formula & symmetry & case & experiment & functional & result \\
\hline
tetragonal BiCoO3 & P4mm & double counting: following, kelvin: 600 & BiCoO3 (tetragonal perovskite, P4mm): band gap = 1.7 eV (powder, soft X-ray emission and absorption) & PBEsol+DMFT at 600 K, paramagnetic & E$_g$ (DMFT, paramagnetic) 1.8 eV; largest long-lived local moment along one axis in paramagnetic DMFT 3.70 μB; largest single-axis instantaneous local moment from dynamical mean-field theory 3.70 μB \\
monoclinic Ti$_2$Si$_2$O$_7$ & C2/m & double counting: following, bands: r2scan, kelvin: 600 & - & r2SCAN+DMFT at 600 K, paramagnetic & E$_g$ (DMFT, paramagnetic) 2.1 eV; largest long-lived local moment along one axis in paramagnetic DMFT 0.98 μB; largest single-axis instantaneous local moment from dynamical mean-field theory 1.28 μB \\
rhombohedral Rh$_2$CoF$_{12}$ & R$\bar{3}$ & double counting: following, bands: pbesol, kelvin: 600 & - & PBEsol+DMFT at 600 K, paramagnetic & E$_g$ (DMFT, paramagnetic) 0.5 eV; largest long-lived local moment along one axis in paramagnetic DMFT 2.87 μB; largest single-axis instantaneous local moment from dynamical mean-field theory 2.90 μB \\
CaTi2O4 & Pmmn & double counting: following, bands: r2scan, kelvin: 600 & - & r2SCAN+DMFT at 600 K, paramagnetic & E$_g$ (DMFT, paramagnetic) 0.0 eV; largest long-lived local moment along one axis in paramagnetic DMFT 0.62 μB; largest single-axis instantaneous local moment from dynamical mean-field theory 1.33 μB \\
Li2FeO3 & C2/m & double counting: following, bands: pbesol, kelvin: 600 & - & PBEsol+DMFT at 600 K, paramagnetic & E$_g$ (DMFT, paramagnetic) 0.3 eV; largest long-lived local moment along one axis in paramagnetic DMFT 3.95 μB; largest single-axis instantaneous local moment from dynamical mean-field theory 4.06 μB \\
cubic Co$_4$B$_6$O$_{13}$ & I$\bar{4}$3m & double counting: following, bands: pbesol, kelvin: 600 & - & PBEsol+DMFT at 600 K, paramagnetic & E$_g$ (DMFT, paramagnetic) 4.8 eV; largest long-lived local moment along one axis in paramagnetic DMFT 2.86 μB; largest single-axis instantaneous local moment from dynamical mean-field theory 2.89 μB \\
orthorhombic NiAlO$_4$H$_2$ & Pmc2$_1$ & double counting: following, kelvin: 600 & - & PBEsol+DMFT at 600 K, paramagnetic & E$_g$ (DMFT, paramagnetic) 0.0 eV; largest long-lived local moment along one axis in paramagnetic DMFT 1.00 μB; largest single-axis instantaneous local moment from dynamical mean-field theory 1.35 μB \\
LuNiO2 & P63/mcm & double counting: following, bands: pbesol, kelvin: 600 & - & PBEsol+DMFT at 600 K, paramagnetic & E$_g$ (DMFT, paramagnetic) 1.9 eV; largest long-lived local moment along one axis in paramagnetic DMFT 1.00 μB; largest single-axis instantaneous local moment from dynamical mean-field theory 1.12 μB \\
tetragonal CoMg$_2$O$_4$ & P4$_1$22 & double counting: following, bands: pbesol, kelvin: 600 & - & PBEsol+DMFT at 600 K, paramagnetic & E$_g$ (DMFT, paramagnetic) 0.4 eV; largest long-lived local moment along one axis in paramagnetic DMFT 1.03 μB; largest single-axis instantaneous local moment from dynamical mean-field theory 1.56 μB \\
monoclinic VB$_2$O$_4$ & P2$_1$ & double counting: following, bands: pbesol, kelvin: 600 & - & PBEsol+DMFT at 600 K, paramagnetic & E$_g$ (DMFT, paramagnetic) 3.6 eV; largest long-lived local moment along one axis in paramagnetic DMFT 2.96 μB; largest single-axis instantaneous local moment from dynamical mean-field theory 3.02 μB \\
tetragonal MoTiCrO$_6$ & P$\bar{4}$2$_1$m & double counting: following, kelvin: 600 & - & PBEsol+DMFT at 600 K, paramagnetic & E$_g$ (DMFT, paramagnetic) 0.4 eV; largest long-lived local moment along one axis in paramagnetic DMFT 2.90 μB; largest single-axis instantaneous local moment from dynamical mean-field theory 3.07 μB \\
hexagonal ScMnO$_3$ & - & double counting: following, bands: pbesol, kelvin: 600 & - & PBEsol+DMFT at 600 K, paramagnetic & E$_g$ (DMFT, paramagnetic) 1.6 eV; largest long-lived local moment along one axis in paramagnetic DMFT 3.88 μB; largest single-axis instantaneous local moment from dynamical mean-field theory 3.96 μB \\
rhombohedral Mn$_3$Mg$_5$O$_8$ & R$\bar{3}$m & double counting: following, bands: pbesol, kelvin: 600 & - & PBEsol+DMFT at 600 K, paramagnetic & E$_g$ (DMFT, paramagnetic) 4.1 eV; largest long-lived local moment along one axis in paramagnetic DMFT 4.83 μB; largest single-axis instantaneous local moment from dynamical mean-field theory 4.85 μB \\
orthorhombic Ni$_2$BO$_4$ & Pnma & double counting: following, bands: pbesol, kelvin: 600 & - & PBEsol+DMFT at 600 K, paramagnetic & E$_g$ (DMFT, paramagnetic) 0.7 eV; largest long-lived local moment along one axis in paramagnetic DMFT 1.85 μB; largest single-axis instantaneous local moment from dynamical mean-field theory 1.90 μB \\
MnB4O7 & Cmcm & double counting: following, bands: pbesol, kelvin: 600 & - & PBEsol+DMFT at 600 K, paramagnetic & E$_g$ (DMFT, paramagnetic) 6.3 eV; largest long-lived local moment along one axis in paramagnetic DMFT 4.87 μB; largest single-axis instantaneous local moment from dynamical mean-field theory 4.88 μB \\
RuGdO$_3$ perovskite & - & double counting: following, bands: pbesol, kelvin: 600 & - & PBEsol+DMFT at 600 K, paramagnetic & E$_g$ (DMFT, paramagnetic) 0.0 eV; m*/m$_{DFT}$ from DMFT 3.15; DMFT Sommerfeld coefficient C$_{el}$/T per formula unit 47.9 mJ/(mol K²); largest long-lived local moment along one axis in paramagnetic DMFT 0.80 μB; largest single-axis instantaneous local moment from dynamical mean-field theory 1.42 μB \\
Mg2MoO4 & Fd-3m & double counting: following, bands: pbesol, kelvin: 600 & - & PBEsol+DMFT at 600 K, paramagnetic & E$_g$ (DMFT, paramagnetic) 1.6 eV; largest long-lived local moment along one axis in paramagnetic DMFT 1.78 μB; largest single-axis instantaneous local moment from dynamical mean-field theory 2.13 μB \\
orthorhombic MoCaNa$_2$O$_4$ & Pmn2$_1$ & double counting: following, bands: pbesol, kelvin: 600 & - & PBEsol+DMFT at 600 K, paramagnetic & E$_g$ (DMFT, paramagnetic) 1.1 eV; largest long-lived local moment along one axis in paramagnetic DMFT 1.81 μB; largest single-axis instantaneous local moment from dynamical mean-field theory 2.17 μB \\
monoclinic MnSi$_2$B$_2$O$_8$ & P2$_1$/c & double counting: following, bands: pbesol, kelvin: 600 & - & PBEsol+DMFT at 600 K, paramagnetic & E$_g$ (DMFT, paramagnetic) 6.4 eV; largest long-lived local moment along one axis in paramagnetic DMFT 4.90 μB; largest single-axis instantaneous local moment from dynamical mean-field theory 4.91 μB \\
orthorhombic NiAl$_3$O$_8$H$_4$ & Pmn2$_1$ & double counting: following, kelvin: 600 & - & PBEsol+DMFT at 600 K, paramagnetic & E$_g$ (DMFT, paramagnetic) 0.3 eV; largest long-lived local moment along one axis in paramagnetic DMFT 1.00 μB; largest single-axis instantaneous local moment from dynamical mean-field theory 1.33 μB \\
orthorhombic RuBaF$_5$ & P2$_1$2$_1$2$_1$ & double counting: following, bands: pbesol, kelvin: 600 & - & PBEsol+DMFT at 600 K, paramagnetic & E$_g$ (DMFT, paramagnetic) 1.9 eV; largest long-lived local moment along one axis in paramagnetic DMFT 0.96 μB; largest single-axis instantaneous local moment from dynamical mean-field theory 1.23 μB \\
V2SiO4 & Pnma & double counting: following, bands: pbesol, kelvin: 600 & - & PBEsol+DMFT at 600 K, paramagnetic & E$_g$ (DMFT, paramagnetic) 2.9 eV; largest long-lived local moment along one axis in paramagnetic DMFT 2.95 μB; largest single-axis instantaneous local moment from dynamical mean-field theory 3.02 μB \\
α-VNaO$_2$ & - & double counting: following, bands: pbesol, kelvin: 600 & - & PBEsol+DMFT at 600 K, paramagnetic & E$_g$ (DMFT, paramagnetic) 0.8 eV; largest long-lived local moment along one axis in paramagnetic DMFT 1.92 μB; largest single-axis instantaneous local moment from dynamical mean-field theory 2.14 μB \\
rhombohedral MoZnO$_3$ & R$\bar{3}$c & double counting: following, bands: r2scan, kelvin: 600 & - & r2SCAN+DMFT at 600 K, paramagnetic & E$_g$ (DMFT, paramagnetic) 0.0 eV; largest long-lived local moment along one axis in paramagnetic DMFT 1.53 μB; largest single-axis instantaneous local moment from dynamical mean-field theory 2.08 μB \\